DFT results

With DFT (PBEsol), we obtain for Mg3 Ru2 (P4_132, No. 213) an atomic volume of 16.3 Å3/atom. Experimentally, Mg3 Ru2 (P4132) has a volume of 16.63 Å³/atom (diffraction).
Calculations on Hf1 Ru1 Si1 (F-43m, No. 216) with DFT (PBE) yield a D(E) averaged from about 0.2 eV below to about 0.2 eV above E_F of 1.293 states/eV per atom and an average Fermi velocity of 3.008 10⁵ m/s.
With DFT (PBEsol), we obtain for chalcopyrite MgSiN2 (-1.2% biaxial strain parallel to (001)) (remark: without LO-TO splitting) a maximum zone-center phonon frequency (no LO-TO splitting) of 870 cm⁻¹. In experiments on unstrained MgSiN2 (wurtzite-derived orthorhombic, Pna21), the highest zone-centre phonon is 1026 cm⁻¹ (powder, Raman).
With DFT-LDA, we obtain for Ga1 O4 Ta1 (Cmc2_1, No. 36) (remark: doubtful) a m_h* (harmonic average over directions) of 1.408 m_e.
Calculations on NaLaHf2O6 (I-42m) (+2% biaxial strain in the (110) plane) with r2SCAN meta-GGA yield a strain along the (110) plane normal of -1.105 %.
Calculations on WMoO6 (P4cc) (-2.4% biaxial strain in the (001) plane, other dimensions held) with DFT (PBEsol) yield an average nearest-neighbor distance of 1.805 angstrom, a distance from tungsten to the closest atom in its first coordination shell of 1.747 angstrom and a longest W–X distance (X = first-shell neighbor) of 1.887 angstrom.
Calculations on a freestanding sheet of Mo1 S2 with revPBE yield a D(E) averaged from about 0.2 eV below to about 0.2 eV above E_F of 0.410 states/eV per atom.
Calculations on CrSeO6 (P4mm) with PET-OMat-S (machine-learned potential) yield a min. optical phonon freq. at Γ (imag. as negative) of -162.9 cm⁻¹.
Calculations on C2 Ta1 Zr1 (P4/mmm, No. 123) ([001]–[110] shear strain: +2.25%) with DFT (PBEsol) (remark: without LO-TO splitting) yield a maximum zone-center phonon frequency (no LO-TO splitting) of 640 cm⁻¹.
With SevenNet-0 (machine-learned potential), we obtain for Na2 Nb1 O6 Ta1 (R3, No. 146) a VRH shear modulus G of 51.42 GPa, a Young's modulus (Voigt–Reuss–Hill average) of 133.6 GPa, a C11 of 199.2 GPa, a C12 of 70.33 GPa, a C13 of 69.19 GPa and a C33 of 184.5 GPa.
With DFT (PBE), we obtain for Br6 Cs2 Pt1 (Fm-3m, No. 225) an average electron effective mass of 0.70 m_e.
With DFT (PBE), we obtain for La1 Na1 O6 Ti2 (Amm2, No. 38) an atomic volume of 12.0 Å3/atom.
With DFT (PBEsol), we obtain for Ag4 Cu1 Ni1 Sn2 (Pm, No. 6) a D(E) averaged from about 0.2 eV below to about 0.2 eV above E_F of 0.397 states/eV per atom.
With DFT (PBEsol), we obtain for B1 Mg1 O3 Rb1 (P6_3/mmc, No. 194) a calculated direct band gap of 4.087 eV.
With DFT (PBEsol), we obtain for Al6 S7 (P2_1/m, No. 11) (remark: doubtful: the gap is so narrow that the bands may be crossed or inverted) a calculated energy band gap of 0.02 eV.
With SevenNet-0 (machine-learned potential), we obtain for Ru2PtNiSi4 (Pm) (remark: without LO-TO splitting) a maximum zone-center phonon frequency (no LO-TO splitting) of 357 cm⁻¹.